DFT results

| Formula | Space group | System | Functional | Remark | Result | expt. |
|---|---|---|---|---|---|---|
| triclinic LaB<sub>2</sub>O<sub>4</sub>Cl | P-1 | - | MACE-MPA-0 (machine-learned potential) | - | volume 14 Å³/atom | volume 13.53 Å³/atom (diffraction) |
| triclinic Ge<sub>2</sub>SnSiO<sub>8</sub> | P1 | - | GGA-PBEsol | doubtful: the cell and its end members may not have kept one structure | energy of mixing from GeSiO4 and GeSnO4 in the C2 structure -1.259 meV/atom | - |
| 2H-MoTe<sub>2</sub> | P6<sub>3</sub>/mmc | - | PET-OMat-S (machine-learned potential) | doubtful: it includes the strain energy of another functional's geometry | formation energy -0.3 eV/atom | MoTe2 (P21/m): formation enthalpy -84 kJ/mol (powder, 298.15 K, quoted from O'Hare and Hope) |
| trigonal TiSSe | P3m1 | neutral Ti vacancy defect, vs. pure elements, 27 atoms/cell | r2SCAN+rVV10 | doubtful: it includes the strain energy of another functional's geometry | formation energy 6.6 eV | - |
| trigonal ordered NbS<sub>0.5</sub>Se<sub>1.5</sub> | P3m1 | neutral Nb vacancy defect (next to 6 Se), vs. pure elements, 24 atoms/cell | PBE+D3(BJ) | - | formation energy 4.4 eV | - |
| orthorhombic ordered SnS<sub>0.5</sub>Se<sub>0.5</sub> | Pmc2<sub>1</sub> | freestanding sheet, 1-layer | DFT-LDA | - | ionization energy 4.7 eV | - |
| alpha-cristobalite SiO2 | P41212 | (100) surface, 7.6 Å film | GGA-PBEsol | - | surface energy 0.5 J/m2 | SiO2 (phase not stated): mean surface energy 0.307 J/m² (silica) |
| Hf2Ti2CN | Cmmm | (010) surface, 3.8 Å film | GGA-PBE | - | mean distance to the nearest neighbour 2.138 Å; distance between the film's outermost nuclei 2.971 Å; shortest distance between two atoms 2.094 Å | - |